Computed values

| formula | symmetry | system | measured | theory | remark | result |
|---|---|---|---|---|---|---|
| MgZn6Te7 | R3m | neutral Te vacancy (site 3 of 7), 42-atom cell | - | ωB97X | - | calculated largest gap near E_F 5.886 eV; calculated gap between the highest occupied and lowest unoccupied levels 5.886 eV |
| Mo2W4Nb5Ta | I4mm, No. 107 | - | - | r2SCAN | - | average volume per atom 16.8 A^3/atom |
| Li4CaSc3 | Cmmm | - | - | PBEsol | - | enthalpy of formation 0.22 eV per atom |
| Mo2Ta2CN (10-10) | P-3m1, No. 164 | 13.4 Å thick film | - | HSE03+SOC | doubtful: it includes the strain energy of another functional's geometry | surface formation energy 3.16 J m⁻² |
| Cs2InCrI6 | Fm-3m | (110) surface, 8.3 Å film | - | r2SCAN | not the ground state | highest spin moment of any atom 3.214 Bohr magnetons |
| GaAg2S3 (010) | Cc, No. 9 | 6.0 Å thick film | - | PBEsol | - | average DOS within approximately ±0.2 eV of the Fermi level 0.810 states/eV per atom |
| MoWSTe3 | P3m1, No. 156 | P_S (next to 3 Mo), 1 of 6 replaced | - | r2SCAN+rVV10 | - | substitution energy 1.42 eV |
| Fe5Ge | P-3m1, No. 164 | - | - | SevenNet-0 (machine-learned potential) | without LO-TO splitting | highest phonon wavenumber at q = 0 (without LO–TO splitting) 234 cm^-1 |
| Nb8TaTi2 (001) | C2/m, No. 12 | 12.3 Å thick film | - | HSE06 | - | average DOS within approximately ±0.2 eV of the Fermi level 1.059 states/eV per atom |
| Zn2Cd3SSe4 | Cm, No. 8 | Zn_i^0, pure-element reservoirs, 30-atom supercell | - | r2SCAN+D3(BJ)-ATM | doubtful: it includes the strain energy of another functional's geometry | formation energy E_f 2.21 eV |
| ZnCN2 | I-42d, No. 122 | Ga_Zn, 1 of 12 replaced | undoped ZnCN2 (I-42d): band gap = 4.32 eV (indirect gap) | HSE06 | - | calculated largest gap near E_F 2.681 eV; calculated gap between the highest occupied and lowest unoccupied levels 1.391 eV; total spin moment per cell 1 Bohr magnetons; highest spin moment of any atom 0.208 Bohr magnetons |
| Fe7Rh | Im-3m | neutral Fe-on-Rh antisite, 32-atom cell, Rh-rich | - | SevenNet-0 (machine-learned potential) | - | formation energy E_f 0.81 eV |
| Ti4Ta4C7N | C2/m | close pair | - | r2SCAN | - | closest separation of the N atom pair 3.061 angstrom |
| ZnRaPF | P4/nmm, No. 129 | Ba_Ra, doped with 25% barium | - | HISS+SOC | - | calculated largest gap near E_F 1.345 eV; calculated gap between the highest occupied and lowest unoccupied levels 1.345 eV |
| Hf2AsP | P63/mmc | (11-20) surface, 7.4 Å film | - | HSE06 | - | average DOS within approximately ±0.2 eV of the Fermi level 0.318 states/eV per atom |
| Bi2Ge3O9 | P6_3/m, No. 176 | Ti_Bi, 1 of 4 replaced | - | MVS | - | total spin moment per cell 0.999 Bohr magnetons; highest spin moment of any atom 0.765 Bohr magnetons |
| wurtzite MgTe | P6_3mc, No. 186 | Hf_Mg, 1 of 18 replaced | - | r2SCAN | - | total spin moment per cell 2 Bohr magnetons; highest spin moment of any atom 1.146 Bohr magnetons |
| Cu2Au3 | I4/mmm, No. 139 | - | - | PBEsol | - | enthalpy of formation -0.05 eV per atom |
| Cd2HgZnTe4 | P-42m | Mn substituting for Zn, 1 in 4 | - | r2SCAN | - | cell length a 6.460 angstrom; length of lattice vector c 6.466 angstrom; average of the 4 shortest interatomic distances from the doping site 2.741 angstrom; volume change per atom 0.630 % |
| Zn3MgBa2Si4 | P-4m2, No. 115 | La_Ba, 1 of 8 replaced | - | WC | - | average DOS within approximately ±0.4 eV of the Fermi level 0.241 states/eV per atom |
| Pt3Cs2Te4 (110) | Fmmm, No. 69 | 12.1 Å thick film | - | PBEsol | - | vacuum work function 3.93 eV |
| Hf2ZrNi | P4/mmm | (110) surface, 11.2 Å film | - | LDA | doubtful: it includes the strain energy of another functional's geometry | surface formation energy 1.89 J m⁻² |
| Cu8Pt3 | C2/m, No. 12 | - | - | PBEsol | - | average DOS within approximately ±0.4 eV of the Fermi level 0.386 states/eV per atom |
| SnW2S4Se2 | - | 2D sheet | - | LDA | doubtful | CBM depth below vacuum 5.42 eV |